Within PBEsol, CaCu5-type LaCo5 (P = 12 GPa) is found to have a calculated bandgap of 0.00 eV.

rhombohedral As2 Co1 Mn1 V2 (R3m) (under biaxial strain of -4.5% in the (11-20) plane, other dimensions fixed) was studied in MS2, where its calculated bandgap equals 0.45 eV.

In experiments on MoSeS (P3m1), the optical gap is 1.68 eV (film, 1 layer, photoluminescence). MoSeS (P-3m1) was studied in GFN1-xTB (tight binding) (remark: doubtful: it relaxed to a cell whose proportions differ from the given one's by over 8%), where its calculated bandgap equals 0.48 eV.

Within GW (G₀W₀@PBE), rhombohedral ordered AlP0.5As0.5 (R3m) is found to have a calculated bandgap of 2.08 eV.